Relaxed structures from a DFT study of Li on Pb's site in Pb2ZrTiO6 (R3m)

They can include metastable forms and reference structures, such as a clean host or a free molecule. Learned potentials proposed many of the starting structures, and made any amorphous part.

A periodic cell (1 Li, 36 O, 11 Pb, 6 Ti and 6 Zr atoms, charge +2, net moment 1 μB), relaxed in HSE06 with forces of up to 0.12 eV/Å left:
60
Lattice="5.7339 -6.621 -4.7477 -2.867 8.2762 -4.7477 5.7339 6.621 4.7477" pbc="T T T"
O 3.02 0.249 -7.634
Ti 2.715 1.572 -6.155
O 4.403 0.939 -5.415
O 3.056 3.309 -5.371
O 5.722 -1.676 -5.304
O 1.466 5.779 -5.303
O 7.196 5.839 -5.28
O 4.315 5.868 -5.286
Pb 5.642 3.307 -4.775
Pb 3.087 8.083 -4.771
Li 8.111 8.083 -4.27
Zr 5.777 -0.017 -3.915
Zr 8.528 5.113 -3.866
Zr 2.777 4.846 -3.843
O 4.168 -0.784 -2.881
O 5.636 1.753 -2.881
O 4.425 4.155 -2.879
O 2.974 6.647 -2.862
O 7.218 -0.88 -2.834
O 7.13 4.112 -2.809
O 4.263 9.052 -2.832
O 7.327 9.069 -2.771
O 1.369 3.995 -2.749
O 1.493 8.983 -2.726
Pb 3.183 1.476 -2.532
Pb 5.424 6.474 -2.472
Pb 5.804 -3.195 -2.371
Pb 8.584 1.591 -2.413
Pb -0.016 6.579 -2.417
Ti -0.233 3.391 -1.659
Ti 8.658 -1.674 -1.483
Ti 5.852 3.355 -1.479
Ti 2.883 -1.626 -1.407
Ti 2.865 8.313 -1.438
O 4.318 2.528 -0.559
O 9.953 2.574 -0.569
O 4.326 7.41 -0.552
O 3.01 -0.02 -0.52
O 8.642 -0.008 -0.543
O 1.307 2.27 -0.453
O 7.156 2.491 -0.535
O 5.732 4.96 -0.524
O 1.533 7.379 -0.504
O 2.999 9.898 -0.473
O 4.376 12.347 -0.522
O 7.246 7.466 -0.356
Pb 5.517 9.885 -0.13
Pb 8.596 4.877 0.029
Pb 2.889 5.063 -0.03
O 0.985 1.379 0.445
Zr 3.192 1.689 0.821
Zr 8.696 1.61 0.923
Zr 5.728 6.624 0.967
O 2.75 3.296 1.919
O 8.562 3.395 1.89
O 4.163 5.692 1.865
O 5.529 8.402 1.882
O 4.379 10.839 1.899
O 7.186 5.692 1.983
Pb 5.994 3.409 2.303

A periodic cell (1 Li, 36 O, 11 Pb, 6 Ti and 6 Zr atoms, charge +3), relaxed in HSE06 with forces of up to 0.12 eV/Å left:
60
Lattice="5.7339 -6.621 -4.7477 -2.867 8.2762 -4.7477 5.7339 6.621 4.7477" pbc="T T T"
Li 2.857 2.105 -9.022
O 3.21 0.145 -7.642
O 3.877 3.127 -7.558
Pb 2.837 4.997 -7.019
Ti 2.739 1.516 -6.289
O 5.46 -1.686 -5.406
O 2.113 3.301 -5.368
O 4.346 5.419 -5.41
O 1.69 6.075 -5.411
O 4.328 1.083 -5.319
O 7.213 5.958 -5.301
Pb 5.741 3.307 -4.818
Pb -0.014 3.295 -4.654
Zr 5.652 0.005 -3.895
Zr 8.558 5.021 -3.912
Zr 2.865 5.069 -3.83
O 3.672 -3.341 -3.031
O 0.296 1.783 -3.002
O 1.182 4.3 -2.975
O 7.115 8.66 -2.963
O 6.791 -1.436 -2.931
O 4.018 -0.618 -2.862
O 4.248 3.929 -2.903
O 4.162 9.303 -2.933
O 5.891 1.68 -2.798
O 7.058 4.265 -2.845
O 3.057 6.742 -2.778
O 1.375 8.981 -2.786
Pb 8.635 1.677 -2.597
Pb 2.948 1.786 -2.529
Pb -0.046 6.555 -2.492
Pb 5.674 6.657 -2.456
Ti 8.715 -1.692 -1.532
Ti 2.91 -1.526 -1.465
Ti 0.008 3.23 -1.476
Ti 5.766 3.319 -1.464
Ti 2.793 8.364 -1.48
O 10.213 2.159 -0.685
O 8.288 -0.087 -0.645
O 1.538 2.668 -0.609
O 7.305 7.164 -0.57
O 2.621 9.985 -0.591
O 4.76 11.846 -0.605
O 4.378 2.372 -0.538
O 7.217 2.686 -0.507
O 5.504 4.991 -0.536
O 4.579 8.027 -0.531
O 2.635 -0.126 -0.405
O 1.628 7.354 -0.421
Pb 5.774 0.123 -0.126
Pb 2.829 4.91 -0.1
Pb 8.675 4.866 -0.089
Zr 8.716 1.509 0.774
Zr 2.842 1.71 0.882
Zr 5.793 6.52 0.942
O 4.281 10.457 1.738
O 3.152 3.446 1.821
O 4.021 5.972 1.826
O 7.151 5.434 1.956
Pb 5.792 3.149 2.179

A periodic cell (1 Li, 36 O, 11 Pb, 6 Ti and 6 Zr atoms, charge +1), relaxed in DD-RSH-CAM with forces of up to 0.16 eV/Å left:
60
Lattice="5.7339 -6.621 -4.7477 -2.867 8.2762 -4.7477 5.7339 6.621 4.7477" pbc="T T T"
O 3.025 0.26 -7.627
Ti 2.71 1.56 -6.152
O 4.382 0.923 -5.409
O 3.064 3.306 -5.415
O 5.721 -1.656 -5.338
O 1.449 5.77 -5.294
O 7.206 5.827 -5.288
O 4.34 5.87 -5.3
Pb 3.046 8.071 -4.772
Pb 5.679 3.296 -4.742
Li 8.387 8.269 -4.223
Zr 5.726 0.002 -3.886
Zr 2.783 4.832 -3.882
Zr 8.552 5.124 -3.838
O 7.222 -0.861 -2.878
O 4.164 -0.836 -2.903
O 5.689 1.767 -2.892
O 4.437 4.156 -2.914
O 2.965 6.629 -2.893
O 4.249 9.024 -2.861
O 1.395 3.972 -2.777
O 7.125 4.134 -2.836
O 1.487 8.978 -2.77
O 7.326 9.066 -2.78
Pb 5.882 -3.309 -2.462
Pb 5.412 6.451 -2.462
Pb 2.979 1.472 -2.439
Pb 8.562 1.588 -2.388
Pb -0.01 6.568 -2.381
Ti -0.167 3.34 -1.588
Ti 8.665 -1.679 -1.475
Ti 5.821 3.332 -1.492
Ti 2.842 8.319 -1.461
Ti 2.925 -1.658 -1.429
O 3.039 -0.026 -0.589
O 8.605 0.008 -0.569
O 4.312 2.522 -0.604
O 7.164 2.509 -0.564
O 9.994 2.554 -0.559
O 5.72 4.954 -0.555
O 4.298 7.413 -0.571
O 1.387 2.362 -0.488
O 1.502 7.389 -0.544
O 2.981 9.895 -0.505
O 4.365 12.353 -0.547
O 7.231 7.463 -0.376
Pb 5.493 9.892 -0.059
Pb 8.565 4.851 0.045
Pb 2.825 5.051 0.004
O 1.065 1.477 0.6
Zr 3.143 1.714 0.799
Zr 8.687 1.574 0.931
Zr 5.701 6.613 0.934
O 2.81 3.349 1.922
O 8.557 3.379 1.871
O 4.171 5.71 1.87
O 7.179 5.693 1.941
O 5.56 8.386 1.877
O 4.399 10.8 1.897
Pb 5.959 3.434 2.344

A periodic cell (1 Li, 36 O, 11 Pb, 6 Ti and 6 Zr atoms, charge -1), relaxed in DD-RSH-CAM:
60
Lattice="5.7339 -6.621 -4.7477 -2.867 8.2762 -4.7477 5.7339 6.621 4.7477" pbc="T T T"
Li 2.874 1.655 -8.77
O 4.2 2.424 -7.604
Ti 2.866 1.656 -6.205
O 5.718 -1.664 -5.358
O 4.315 5.78 -5.351
O 7.147 5.771 -5.354
O 4.294 0.829 -5.322
O 2.863 3.306 -5.327
O 1.419 5.795 -5.344
Pb 5.761 3.347 -4.735
Zr 5.74 -0.003 -3.868
Zr 2.864 4.974 -3.872
Zr 8.596 5.057 -3.885
O 4.212 -0.884 -2.904
O 7.237 -0.911 -2.904
O 5.735 1.745 -2.894
O 1.336 4.098 -2.9
O 4.377 4.082 -2.902
O 7.091 4.093 -2.914
O 2.877 6.722 -2.904
O 8.61 6.727 -2.855
O 1.503 9.04 -2.908
O 7.254 9.021 -2.858
O 4.232 9.053 -2.911
Pb 5.784 -3.307 -2.391
Pb 2.894 1.657 -2.389
Pb 8.606 1.733 -2.405
Pb -0.03 6.619 -2.389
Pb 5.747 6.671 -2.375
Ti 2.861 -1.652 -1.498
Ti 8.628 -1.631 -1.497
Ti 0.009 3.284 -1.498
Ti 5.735 3.319 -1.501
Ti 2.862 8.274 -1.502
O 2.879 -0.01 -0.617
O 8.571 -0.009 -0.611
O 1.434 2.511 -0.603
O 4.309 2.486 -0.613
O 7.158 2.503 -0.614
O 10.022 2.509 -0.605
O 5.726 4.962 -0.598
O 1.439 7.445 -0.601
O 7.169 7.445 -0.562
O 4.296 7.458 -0.596
O 2.859 9.912 -0.621
O 4.325 12.374 -0.608
Pb 5.752 0.035 0.02
Pb 2.865 4.912 0.021
Pb 8.607 4.931 0.019
Pb 5.696 9.964 0.018
Zr 2.802 1.595 0.878
Zr 8.683 1.611 0.872
Zr 5.73 6.619 0.908
O 2.839 3.377 1.827
O 8.61 3.388 1.832
O 4.359 10.713 1.83
O 4.208 5.716 1.854
O 7.235 5.712 1.858
O 5.716 8.376 1.865
Pb 5.761 3.3 2.336

A periodic cell (1 Li, 36 O, 11 Pb, 6 Ti and 6 Zr atoms, net moment 1 μB), relaxed in DD-RSH-CAM with forces of up to 0.15 eV/Å left:
60
Lattice="5.7339 -6.621 -4.7477 -2.867 8.2762 -4.7477 5.7339 6.621 4.7477" pbc="T T T"
Li 2.961 1.689 -8.829
O 4.186 2.405 -7.573
Ti 2.959 1.609 -6.169
O 7.137 5.739 -5.359
O 5.748 -1.68 -5.341
O 4.276 0.781 -5.259
O 2.828 3.274 -5.331
O 1.415 5.791 -5.34
O 4.3 5.779 -5.342
Pb 5.837 3.377 -4.77
Pb 2.959 -1.629 -4.742
Pb 2.797 8.227 -4.73
Zr 5.793 0.024 -3.856
Zr 2.878 4.918 -3.9
Zr 8.602 5.107 -3.879
O 4.257 -0.908 -2.9
O 7.241 -0.947 -2.863
O 5.731 1.761 -2.89
O 1.313 4.098 -2.895
O 4.384 4.083 -2.887
O 7.08 4.124 -2.918
O 2.805 6.678 -2.905
O 8.506 6.792 -2.872
O 1.49 9.017 -2.905
O 4.202 9.035 -2.901
O 7.255 9.053 -2.906
Pb 8.762 1.853 -2.501
Pb 5.831 -3.174 -2.406
Pb 2.922 1.628 -2.382
Pb 0.185 6.555 -2.408
Pb 5.748 6.573 -2.349
Ti 2.85 -1.667 -1.506
Ti 8.637 -1.579 -1.483
Ti 0.032 3.275 -1.472
Ti 5.701 3.306 -1.525
Ti 2.894 8.3 -1.5
O 2.904 -0.025 -0.619
O 8.605 -0.024 -0.561
O 1.416 2.461 -0.592
O 4.295 2.486 -0.615
O 7.144 2.508 -0.599
O 10.003 2.526 -0.611
O 5.687 4.966 -0.613
O 1.434 7.436 -0.592
O 7.158 7.43 -0.573
O 4.282 7.454 -0.587
O 2.828 9.903 -0.598
O 4.309 12.381 -0.605
Pb 2.91 4.893 0.027
Pb 5.714 9.965 -0.008
Zr 8.474 1.707 0.76
Zr 2.786 1.58 0.895
Zr 5.759 6.623 0.892
O 2.85 3.354 1.826
O 8.613 3.366 1.846
O 4.314 10.689 1.826
O 4.223 5.702 1.861
O 7.262 5.72 1.853
O 5.665 8.374 1.862
Pb 5.678 3.352 2.339

A periodic cell (1 Li, 36 O, 11 Pb, 6 Ti and 6 Zr atoms, charge +3), relaxed in DD-RSH-CAM with forces of up to 0.10 eV/Å left:
60
Lattice="5.7339 -6.621 -4.7477 -2.867 8.2762 -4.7477 5.7339 6.621 4.7477" pbc="T T T"
Li 2.941 1.608 -8.977
O 3.203 0.176 -7.597
Ti 2.696 1.524 -6.201
O 2.871 3.41 -5.641
O 5.447 -1.631 -5.413
O 4.349 5.697 -5.371
O 1.56 5.963 -5.36
O 4.353 1.037 -5.345
O 7.243 5.896 -5.238
Pb 3.114 8.24 -4.754
Pb 5.667 3.322 -4.746
Zr 5.614 0.015 -3.916
Zr 8.578 5.049 -3.859
O 6.657 -4.594 -3.799
Zr 2.782 4.952 -3.838
O 3.602 -3.321 -2.976
O 6.782 -1.424 -2.973
O 4.323 4.009 -2.968
O 7.346 8.778 -2.926
O 4.332 9.184 -2.866
O 4.026 -0.61 -2.833
O 5.745 1.724 -2.838
O 1.374 4.069 -2.756
O 7.085 4.171 -2.808
O 3.039 6.686 -2.846
O 1.518 8.999 -2.771
Pb 8.683 1.56 -2.484
Pb 3.075 1.686 -2.508
Pb -0.104 6.519 -2.435
Pb 5.502 6.505 -2.394
Pb 3.032 11.415 -2.425
Pb 5.655 -3.123 -2.259
Ti -0.163 3.332 -1.643
Ti 8.737 -1.77 -1.463
Ti 5.869 3.32 -1.474
Ti 2.779 -1.477 -1.39
Ti 2.807 8.23 -1.421
O 10.007 2.403 -0.724
O 8.43 -0.036 -0.634
O 4.299 2.432 -0.59
O 5.592 4.95 -0.558
O 4.347 7.507 -0.55
O 4.449 12.257 -0.573
O 7.164 2.602 -0.463
O 1.539 7.325 -0.455
O 2.914 9.894 -0.519
O 2.647 0.006 -0.403
O 7.225 7.385 -0.437
O 1.349 2.641 -0.264
Pb 5.51 9.811 -0.146
Pb 8.648 4.797 0.016
Pb 2.827 4.966 -0.02
Zr 8.834 1.48 0.829
Zr 3.112 1.737 0.846
Zr 5.726 6.552 0.972
O 4.379 10.667 1.82
O 3.158 3.404 1.945
O 4 5.885 1.861
O 5.715 8.34 1.874
O 7.163 5.509 1.955

A periodic cell (1 Li, 36 O, 11 Pb, 6 Ti and 6 Zr atoms, charge +2, net moment 1 μB), relaxed in DD-RSH-CAM with forces of up to 0.17 eV/Å left:
60
Lattice="5.7339 -6.621 -4.7477 -2.867 8.2762 -4.7477 5.7339 6.621 4.7477" pbc="T T T"
O 2.987 0.238 -7.617
Ti 2.693 1.571 -6.146
O 4.363 0.934 -5.405
O 3.026 3.302 -5.362
O 5.691 -1.66 -5.333
O 1.474 5.786 -5.313
O 7.202 5.844 -5.279
O 4.324 5.865 -5.307
Pb 5.63 3.307 -4.751
Pb 3.097 8.082 -4.759
Li 8.128 8.087 -4.234
Zr 5.785 -0.023 -3.912
Zr 8.52 5.114 -3.856
Zr 2.757 4.836 -3.834
O 7.232 -0.885 -2.856
O 4.176 -0.793 -2.887
O 5.631 1.746 -2.887
O 4.41 4.148 -2.89
O 2.98 6.645 -2.88
O 7.111 4.11 -2.829
O 1.537 8.998 -2.752
O 4.282 9.036 -2.837
O 7.334 9.066 -2.782
O 1.337 4.018 -2.75
Pb 3.195 1.45 -2.521
Pb 8.585 1.597 -2.377
Pb 5.418 6.466 -2.439
Pb -0.046 6.591 -2.398
Pb 5.801 -3.209 -2.341
Ti -0.241 3.393 -1.662
Ti 8.673 -1.672 -1.481
Ti 5.853 3.361 -1.484
Ti 2.888 -1.625 -1.405
Ti 2.864 8.309 -1.445
O 4.334 2.52 -0.581
O 9.962 2.569 -0.578
O 4.309 7.402 -0.551
O 3.018 -0.014 -0.538
O 8.634 -0.009 -0.547
O 7.159 2.503 -0.548
O 5.723 4.953 -0.528
O 1.51 7.39 -0.535
O 3.006 9.892 -0.495
O 4.378 12.352 -0.528
O 1.319 2.301 -0.447
O 7.216 7.463 -0.371
Pb 5.499 9.872 -0.113
Pb 2.912 5.065 0.002
Pb 8.594 4.868 0.05
O 1.017 1.407 0.434
Zr 3.231 1.701 0.808
Zr 8.707 1.612 0.927
Zr 5.736 6.63 0.972
O 2.805 3.305 1.903
O 8.564 3.393 1.889
O 4.174 5.699 1.868
O 5.536 8.405 1.892
O 4.361 10.815 1.891
O 7.191 5.688 1.978
Pb 5.993 3.412 2.333

A periodic cell (1 Li, 36 O, 11 Pb, 6 Ti and 6 Zr atoms, charge +3), relaxed in DD-RSH-CAM with forces of up to 0.13 eV/Å left:
60
Lattice="5.7339 -6.621 -4.7477 -2.867 8.2762 -4.7477 5.7339 6.621 4.7477" pbc="T T T"
Li 2.918 2.082 -8.94
O 3.187 0.087 -7.6
O 3.9 3.154 -7.574
Pb 2.88 5.026 -7.035
Ti 2.691 1.497 -6.25
O 5.429 -1.684 -5.448
O 2.068 3.239 -5.364
O 4.316 5.43 -5.428
O 1.69 6.034 -5.435
O 4.278 1.051 -5.31
O 7.192 5.926 -5.282
Pb 3.017 -1.777 -4.794
Pb 5.697 3.337 -4.778
Zr 5.637 0.03 -3.877
Zr 8.51 4.992 -3.895
Zr 2.815 5.118 -3.833
O 3.768 -3.387 -3.091
O 6.78 -1.416 -2.971
O 0.245 1.787 -3.028
O 1.171 4.281 -2.981
O 7.161 8.633 -2.978
O 4.233 9.329 -2.969
O 4.025 -0.667 -2.866
O 4.208 3.966 -2.932
O 5.782 1.697 -2.812
O 7.024 4.211 -2.85
O 3.026 6.786 -2.785
O 1.458 9.072 -2.81
Pb 8.707 1.672 -2.585
Pb 3.009 1.854 -2.519
Pb -0.159 6.515 -2.465
Pb 2.987 11.358 -2.526
Pb 5.614 6.704 -2.401
Ti 8.75 -1.698 -1.53
Ti 0.035 3.229 -1.529
Ti 2.738 8.349 -1.466
Ti 2.927 -1.504 -1.439
Ti 5.79 3.341 -1.45
O 10.184 2.179 -0.764
O 8.326 -0.099 -0.651
O 4.338 2.415 -0.56
O 1.522 2.678 -0.625
O 7.259 7.15 -0.564
O 4.544 8.039 -0.579
O 2.64 10.001 -0.593
O 4.789 11.839 -0.639
O 7.191 2.638 -0.536
O 5.523 4.976 -0.517
O 2.678 -0.119 -0.374
O 1.574 7.405 -0.439
Pb 5.825 0.171 -0.085
Pb 2.849 4.896 -0.055
Pb 5.697 9.906 0.073
Zr 8.786 1.478 0.748
Zr 2.858 1.718 0.884
Zr 5.841 6.487 0.982
O 4.285 10.467 1.701
O 3.114 3.475 1.81
O 4.061 5.952 1.857
O 7.18 5.46 2.007

A periodic cell (36 O, 12 Pb, 6 Ti and 6 Zr atoms), relaxed in DD-RSH-CAM with forces of up to 0.14 eV/Å left:
60
Lattice="5.7339 -6.621 -4.7477 -2.867 8.2762 -4.7477 5.7339 6.621 4.7477" pbc="T T T"
O 4.262 2.426 -7.645
Ti 2.82 1.685 -6.235
O 5.694 -1.663 -5.335
O 4.306 0.845 -5.343
O 2.89 3.314 -5.335
O 1.459 5.822 -5.346
O 4.335 5.794 -5.331
O 7.181 5.808 -5.34
Pb 2.94 -1.656 -4.732
Pb 5.632 3.339 -4.746
Pb -2.816 8.283 -4.729
Zr 5.769 0.026 -3.877
Zr 2.805 4.976 -3.87
Zr 8.55 4.957 -3.864
O 4.244 -0.869 -2.904
O 7.238 -0.901 -2.88
O 5.678 1.769 -2.883
O 1.334 4.073 -2.875
O 4.34 4.103 -2.917
O 7.04 4.115 -2.877
O 2.939 6.729 -2.883
O 8.685 6.717 -2.893
O 7.291 9.049 -2.879
O 1.548 9.068 -2.882
O 4.244 9.085 -2.903
Pb 5.703 -3.222 -2.407
Pb 8.783 1.586 -2.42
Pb 2.97 1.708 -2.4
Pb -0.192 6.633 -2.42
Pb 5.601 6.59 -2.411
Pb 2.922 11.553 -2.394
Ti 8.61 -1.674 -1.491
Ti 2.867 -1.628 -1.496
Ti 0.052 3.328 -1.491
Ti 5.793 3.298 -1.49
Ti 2.832 8.269 -1.493
O 2.879 0.005 -0.589
O 8.606 0 -0.595
O 1.431 2.5 -0.581
O 4.311 2.488 -0.6
O 7.143 2.515 -0.553
O 10.051 2.479 -0.599
O 5.683 4.976 -0.593
O 1.475 7.461 -0.557
O 4.306 7.477 -0.597
O 7.197 7.459 -0.574
O 2.914 9.944 -0.59
O 4.344 12.425 -0.588
Pb 5.779 0.026 0.019
Pb 2.921 4.976 0.013
Pb 5.637 9.913 0.003
Zr 2.898 1.67 0.886
Zr 8.642 1.653 0.872
Zr 5.786 6.608 0.867
O 4.204 5.814 1.844
O 5.66 8.373 1.846
O 4.367 10.736 1.843
O 2.918 3.43 1.854
O 8.664 3.407 1.854
O 7.269 5.726 1.866
